tetragonal BeCu2SnTe4 [#82], -2.4% [100] uniaxial strain, lateral dimensions fixed / r2SCAN+SOC (remark: doubtful: the gap is so narrow that the bands may be crossed or inverted) / calculated Eg (direct) 0.299 eV
tetragonal ordered BaZr0.5Hf0.5O3 [#123] / DFT-HSE06 / calculated Eg (direct) 5.098 eV
GaNbO4 [I-4], -1% uniaxial strain along [110] / evGW0@PBEsol / calculated Eg (direct) 7.323 eV
cubic Sr2Ge [#225], uniaxial strain ∥ [111]: -1.5% / MN12-SX / calculated Eg (direct) 0.830 eV
open-framework Si (Si24) [Cmcm] / rSCAN / calculated Eg (direct) 0.728 eV [expt.: smallest direct gap 1.51 eV (single crystal, optical absorption)]
CsBrF6 [R-3m], +1.5% biaxial strain in the (11-20) plane / HISS+SOC / calculated Eg (direct) 5.817 eV / strain-induced change in total energy 0.420 meV per atom / average in-plane stress (tensile positive) 0.222 GPa
tetragonal Na2HgSe2 [#139], (001)-plane biaxial strain: +1.6% / GW (G0W0 from r2SCAN) / calculated Eg (direct) 3.234 eV
orthorhombic ordered In0.25Al0.75P0.25Sb0.75 [#25] / DFT-HSE06 / calculated Eg (direct) 1.126 eV / hole effective mass (harmonic mean over directions) 0.200 m₀ / Hill shear modulus 32.62 GPa / polycrystalline Young's modulus (Hill) 82.70 GPa / ν_VRH 0.268 / empirically estimated Vickers hardness 4.926 GPa
trigonal Ti3TeO5 [#157] / r2SCAN+D3(BJ) / calculated Eg (direct) 1.714 eV
monoclinic ScAlTa2O8 [#10] / r2SCAN+rVV10 / calculated Eg (direct) 2.785 eV
NaCaCO3F [P-6m2] / GW (G0W0 from r2SCAN) / calculated Eg (direct) 6.898 eV
AgNCO [P21/m], -4.5% uniaxial strain along [100] / HSE06+D3 / calculated Eg (direct) 4.708 eV